First-principles data

Formula, Space group, System, measured, Method, Remark, Result
Rb2NaRhF6, "Fm-3m, cubic", "(110) slab, 6.0 Å thick film", -, N12, doubtful: it includes the strain energy of another functional's geometry, surface energy 0.39 J/m2
Sr3Co2O4Cl2, "I4/mmm, tetragonal", "(101) slab, 3.8 Å thick film", -, PBEsol+DMFT, -, largest lasting moment of a d shell in the paramagnet 2.870 μB; largest instantaneous moment of a d shell 2.905 μB
NaLiH2S2, "C2, monoclinic", "neutral antisite Li on the Na sublattice (LiNa), 24-atom simulation cell", -, DFT-PBEsol, -, calculated widest gap near the Fermi level 3.237 eV; calculated gap between filled and empty levels 3.237 eV
MgScInS4, Imma, "Te substituting for S (next to 1 In, 1 Mg and 2 Sc), 1 in 16", -, DFT (r2SCAN), -, lattice constant a 7.608 Å; lattice constant b 7.611 Å; lattice constant c 10.84 Å; mean distance from the doped site to its 4 nearest neighbours 2.812 Å; change in volume per atom 2.562 %
MgTaGe, -, "(001)-oriented film, approximately 14 Å thick, indexed in the ordered unit cell, with Cd on the outermost Mg sites", -, HISS, -, density of states within about 0.2 eV of the Fermi level 0.406 states/eV per atom
InAlAsSb, "Pmn2_1, orthorhombic", "(100) slab, 19.5 Å thick film", -, DFT (LDA), -, calculated band gap 0.73 eV
Pd3Ag5, "Cmmm, orthorhombic", "neutral antisite Pd on the Ag sublattice (PdAg) (site 3 of 3), supercell of 32 atoms, under silver-rich conditions", -, DFT-PBEsol, -, defect formation energy 0.14 eV
HfSSe, "P-1, triclinic", "Cl-on-S substitution (ClS), 1 in every 12 substituted", -, r2SCAN+D3(BJ), doubtful, substitution energy -0.03 eV
Ba2SeTe, "P4/mmm, tetragonal", "(110) slab, 10.1 Å thick film", -, DFT-PBEsol, -, electron affinity 2.66 eV
La4Cu2O, "I4/mmm, tetragonal", "F-on-O substitution (FO), 1 in every 5 substituted", -, HSEsol, -, density of states within about 0.4 eV of the Fermi level 0.630 states/eV per atom
Ba2Ag2S2Se, "C2/m, monoclinic", -, -, DFT (r2SCAN), -, calculated smallest direct gap 1.525 eV
AgCu4Al2, I4/mmm, "(100) surface, 7.5 Å film", -, vdW-DF2, -, work function 4.10 eV
Zr3Mn3Ge2Si, "P-62m, hexagonal", "(10-10) slab, 11.3 Å thick film", -, DFT-PBEsol, -, mean distance to the nearest neighbour 2.543 Å; distance between the film's outermost nuclei 10.02 Å; shortest distance between two atoms 2.381 Å
ThRuSi3, "I4mm, tetragonal", "neutral H interstitial defect (H_i), 25-atom simulation cell", -, DFT (r2SCAN), -, density of states within about 0.4 eV of the Fermi level 0.336 states/eV per atom
Sc2RuCo, "P4/mmm, tetragonal", "Pd-on-Co substitution (PdCo), 1 in every 8 substituted", -, DFT-PBEsol, -, substitution energy -1.34 eV
orthorhombic lanthanum cuprate, -, "Bi-on-Cu substitution (BiCu), 1 in every 4 substituted", -, r2SCAN+SOC, -, density of states within about 0.4 eV of the Fermi level 0.147 states/eV per atom
Cs2BaCd2Se4, "C2/m, monoclinic", "(010) slab, 6.7 Å thick film", -, hybrid DFT (HSE06), -, electron affinity 2.57 eV
Cu2CdGeS3Se, "Cm, monoclinic", "(010) slab, 3.9 Å thick film", -, hybrid DFT (HSE06), -, surface energy 0.43 J/m2
BeHg4Te5, "Cm, monoclinic", "(010) slab, 8.9 Å thick film", -, HSEsol, -, ionization energy 5.46 eV
Cu8P, "I4/mmm, tetragonal", "(100) slab, 15.1 Å thick film", -, TM, -, work function 4.36 eV
Nb5Se2, "I4/mmm, tetragonal", -, -, r2SCAN+rVV10, -, density of states within about 0.4 eV of the Fermi level 0.662 states/eV per atom
Nb2Fe, "I4/mcm, tetragonal", "(100) slab, 9.0 Å thick film", -, hybrid DFT (HSE06), -, net moment 0.30 μB/atom
InRhO3, Pnma, "(001) surface, 5.3 Å film", -, SevenNet-l3i5+D3(BJ) (machine-learned potential), -, surface energy 1.41 J/m2
hafnium germanate (HfGeO4), "I4_1/a, tetragonal", -, volume 10.34 Å³/atom (diffraction), DFT-PBEsol, -, volume 10.3 Å³/atom
Tl5F3Br2, "C2/m, monoclinic", "(010) slab, 8.6 Å thick film", -, DFT (r2SCAN), -, calculated smallest direct gap 3.047 eV
Pb2CdSeTe2, "P3m1, trigonal", "Sb-on-Te substitution (SbTe) (next to 6 Pb), 1 in every 8 substituted", -, DFT (r2SCAN), -, calculated widest gap near the Fermi level 0.364 eV; calculated gap between filled and empty levels 0.000 eV
chalcopyrite copper aluminum diselenide, -, -, "band gap 2.65 eV (chalcopyrite, 110 K)", hybrid DFT (HSE06), -, calculated widest gap near the Fermi level 2.299 eV; calculated gap between filled and empty levels 2.299 eV
CsKNa2Te2, "P-3m1, trigonal", "(11-20) slab, 10.7 Å thick film", -, sX-LDA, -, calculated smallest direct gap 2.003 eV
ZrTi3Ge3Si5, "P2, monoclinic", "As-on-Ge substitution (AsGe) (next to 2 Ge, 3 Si, 3 Ti and 2 Zr), 1 in every 9 substituted", -, hybrid DFT (HSE06), -, substitution energy -0.58 eV
Mg4Pd2Ag3, "P-3m1, trigonal", -, -, hybrid DFT (HSE06), -, calculated band gap 0.00 eV
LaPd5Ag2, I4/mmm, -, -, DFT-PBEsol, -, elastic constant C33 170.4 GPa; elastic constant C44 67.13 GPa; Poisson's ratio (Hill average) 0.357; longitudinal speed of sound in a polycrystal 4.244 km/s; transverse speed of sound in a polycrystal 1.999 km/s; elastic Debye temperature 261.8 K
ZrPd2Cu, "Pmmn, orthorhombic", "(100) slab, 9.1 Å thick film", -, EAM (force field), -, surface energy 1.69 J/m2